PBEsol run on wurtzite-derived Mg₂PN₃ finished: static permittivity = 9.7
AM05 run on SrAg₂Te₂ (P-3m1) finished: energy of formation = -0.71 eV/atom
r2SCAN+SOC run on V₃W₂ (Fmmm) finished: density of states within about 0.4 eV of the Fermi level = 1.033 states/eV per atom
BEEF-vdW run on alpha-cristobalite SiO₂ finished: calculated smallest direct gap = 5.600 eV; vs measured: SiO2 (P42/mnm): optical gap 8.75 eV (single crystal, 290 K, optical absorption threshold)
r2SCAN+SOC run on ordered Pd₃In₁.₅Ga₀.₅Hf (Cmmm) finished: volume = 17.3 Å³/atom
PBEsol run on Ga3Al3P2Sb4 (P3m1), +1.5% uniaxial strain along [11-20] (remark: without LO-TO splitting) finished: top optical phonon = 412 cm-1
PET-OMat-S (machine-learned potential) run on LiF (Fm-3m) finished: volume = 8.4 Å³/atom; vs measured: volume 8.17 Å³/atom (diffraction)
DD-RSH-CAM run on GaAl4P5 (I-4), +1.6% biaxial strain in the (001) plane finished: calculated smallest direct gap = 3.017 eV
HSE06 run on In4N2PAs (I-4), -1.5% biaxial strain in the (001) plane finished: calculated band gap = 0.49 eV
PBEsol run on InAlSe2 (Cc) finished: lattice constant a = 9.698 Å, lattice constant b = 8.676 Å, lattice constant c = 6.439 Å, density = 4.823 g/cm³, mean distance to the nearest neighbour = 2.540 Å, β of the conventional cell = 130.4 °
PET-OMAD-S+D3(BJ) (machine-learned potential) run on Re2MoS5Se (Cm) (remark: without LO-TO splitting) finished: top optical phonon = 425 cm-1
r2SCAN+D3(BJ) run on Ba₃Lu₄O₉ (R32) finished: hole mass (harmonic mean over directions) = 1.054 m_e